In experiments on LiAsO3 (R-3), the volume is 9.48 Å³/atom (diffraction). With RPBE, we obtain for lithium metaarsenate [R-3c] a volume of 13.1 Å^3/atom.
Calculations on Cu3AgO2 [R-3m] with DFT-PBEsol (remark: doubtful: the cell and its end members may not have kept one structure) yield a mixing energy relative to Cu2O and Ag2O in the Pn-3m structure of -27.07 meV per atom.
With PBE0, we obtain for lithium zinc thiophosphate [I-4] a theoretical lowest direct bandgap of 5.021 eV.
Calculations on TiMoC [I41md] with DFT-PBEsol yield a wavenumber of the lowest-lying optical phonon at the Brillouin zone centre (negative if imaginary) of 182.4 cm⁻¹, an e-ph resistivity at 300 K (I ∥ ab) of 65.30 micro-ohm cm, a c-axis electron-phonon resistivity at 300 K of 100.9 micro-ohm cm, an EPC constant λ of 0.547 and an average distance an electron travels between collisions at 300 K of 2.167 nm.
Calculations on B2 GaRu with DFT-PBE yield an electronic DOS in a window of about ±0.2 eV centered on the Fermi energy of 0.944 states/eV per atom and a mean magnitude of the group velocity on the Fermi surface of 4.593 10⁵ m/s.
With DFT-PBEsol, we obtain for CaC2 [I4/mmm] (at 5 GPa) a theoretical lowest direct bandgap of 1.953 eV.
With DFT (LDA), we obtain for ordered AlAs0.5P0.5 [P-4m2] a mixing energy relative to AlP and AlAs in the F-43m structure of 6.589 meV per atom.
With PET-OMat-S (machine-learned potential), we obtain for ScAuGa [P6_3mc] an enthalpy of formation of -0.74 eV atom⁻¹.
With DFT-PBEsol, we obtain for rhombohedral potassium niobate (biaxially strained by -2.25% in the (0001) plane) an electron band mass of 0.56 m_e.
With GFN1-xTB (tight binding), we obtain for ordered Sn0.5Ge0.5 [Pmma] a volume of 28.3 Å^3/atom.
Experiment gives KLiTe (P4/nmm) at ambient pressure a volume of 30.12 Å³/atom (diffraction). Calculations on KLiTe [P4/nmm] (under 1 GPa) with vdW-DF-C09 yield a volume of 28.0 Å^3/atom.
Calculations on AuInBi [P4/nmm] with DFT-PBEsol (remark: without LO-TO splitting) yield an ω_max(Γ) of 130 cm⁻¹.